| compound | symmetry | system | experiment | method | result |
|---|---|---|---|---|---|
| Ba<sub>4</sub>GeBr<sub>10</sub> | I4/m | - | - | DFT-r2SCAN | calculated minimum vertical band gap 3.353 eV |
| B2 FeCo | Pm-3m | - | volume 11.66 Å³/atom (diffraction) | EAM (force field) | V/N 11 Å³ per atom |
| CrAsSiO | Pmmn | ↑↓↑↓ spin order | - | MS0 | total magnetic moment per atom 0.0 μ_B/atom |
| ZnNi<sub>2</sub>Co | P4/mmm | - | - | PBEsol+SOC | total magnetic moment per atom 0.6 μ_B/atom |